Calculated properties

- Ge2SiC (space group P3m1): GFN1-xTB (tight binding) density of states within about 0.2 eV of the Fermi level 0.453 states/eV per atom, mean Fermi velocity 5.226 10⁵ m/s
- ordered InP0.875As0.125 (space group Cm): PBE+D3 (remark: doubtful: it includes the strain energy of another functional's geometry) formation energy -0.14 eV/atom
- LiMgH2 (space group P4/mmm), pressurized to 10 GPa: r2SCAN+D3(BJ) calculated band gap 0.00 eV
- ordered In0.25Ga0.25Sc0.5N (space group P-42m): GGA-PBE (remark: without LO-TO splitting) highest zone-center phonon 620 cm-1
- ordered ZnS0.25Se0.25Te0.5 (space group P3m1): DFT-LDA volume 24.2 Å³/atom
- Co3NiSi8 (space group I4/mmm), biaxially strained by -2% in the (001) plane: PET-OMat-S (machine-learned potential) volume 12.7 Å³/atom
- PdNiGeSi (space group Pm), pressurized to 9 GPa: GGA-PBEsol volume 13.2 Å³/atom
- MoNb2N3 (space group P-3m1): r²SCAN volume 10.5 Å³/atom
- TiNbGeSi3 (space group C2), uniaxially strained by -1% along [100]: SevenNet-0 (machine-learned potential) energy relative to the unstrained cell 0.706 meV/atom, uniaxial stress, positive in tension -1.535 GPa
- WNbS3Te (space group P3m1), biaxially strained by +2.4% in the (0001) plane: PBE+D3(BJ) lattice constant a 3.307 Å, lattice constant c 12.55 Å, density 6.989 g/cm³, mean distance to the nearest neighbour 2.496 Å, shortest distance from W to its first shell of neighbours 2.442 Å, longest distance from W to its first shell of neighbours 2.444 Å
- RuNiAl2 (space group P4/mmm), uniaxially strained by -0.8% along [001]: GGA-PBE (remark: without LO-TO splitting) highest zone-center phonon 383 cm-1
- rock-salt CsCl (space group Fm-3m): GW (G₀W₀@PBE) calculated band gap 7.59 eV [measured: CsCl (CsCl type, Pm-3m): band gap = 8.3 eV (mostly low-temperature values)]
- Sr2MnS4 (space group I4/mmm), biaxially strained by +2.4% in the (001) plane: GGA-PBEsol density of states within about 0.2 eV of the Fermi level 0.501 states/eV per atom, spin polarisation near the Fermi level 22.31 %, largest spin moment on one atom 3.060 μB, mean in-plane stress, positive in tension 2.175 GPa
- TiGe2O6 (space group C2), uniaxially strained by +1.5% along [001]: PET-MAD-S 1.6 (machine-learned potential) volume 15.3 Å³/atom
- ordered Sn0.875Si0.125 (space group Cm), (001) plane strained biaxially by +1.5%, remaining dimensions unchanged: GGA-PBEsol density of states within about 0.2 eV of the Fermi level 0.083 states/eV per atom, energy relative to the unstrained cell 4.685 meV/atom, mean in-plane stress, positive in tension 1.486 GPa
- AgCuAl2 (space group P3m1): GGA-PBEsol density of states within about 0.2 eV of the Fermi level 0.273 states/eV per atom, mean Fermi velocity 8.479 10⁵ m/s, Drude plasma energy (mean over directions) 6.798 eV, Drude plasma energy (in the basal plane) 6.842 eV, Drude plasma energy (along c) 6.708 eV, resistivity times mean free path, ρλ (mean over directions) 11.01 10⁻¹⁶ Ω m²
- Mg4CuS5 (space group I4/mmm): GGA-PBEsol density of states within about 0.2 eV of the Fermi level 0.312 states/eV per atom
- tetragonal PbTiO3 (space group P4mm): BLYP volume 14.9 Å³/atom [measured: volume = 12.67 Å³/atom (158 K, diffraction)]
- In3Ga2P4As (space group R3m): MACE-MPA-0 (machine-learned potential) elastic constant C44 26.78 GPa, Poisson's ratio (Hill average) 0.302, Vickers hardness (empirical estimate) 4.570 GPa, longitudinal speed of sound in a polycrystal 4.845 km/s, transverse speed of sound in a polycrystal 2.582 km/s, elastic Debye temperature 293.8 K
- molybdenum(IV) selenide (MoSe2), isolated sheet, lattice parameters set to MoS2 values: GGA-PBEsol (remark: without LO-TO splitting) highest zone-center phonon 363 cm-1
- MgTaNbO6 (space group P-421m), biaxially strained by -3.6% in the (001) plane: PBE0@PBE calculated smallest direct gap 5.424 eV
- Sr2HfSnO6 (space group C2/m), pressurized to 12 GPa: GGA-PBE (remark: doubtful) hole mass (harmonic mean over directions) 2.138 m_e
- Al4InN5 (space group R-3m): PET-OMat-S (machine-learned potential) bulk modulus 218 GPa
- rhombohedral barium metatitanate, biaxially strained by +3% in the (0001) plane: WC energy relative to the unstrained cell 21.59 meV/atom, mean in-plane stress, positive in tension 8.339 GPa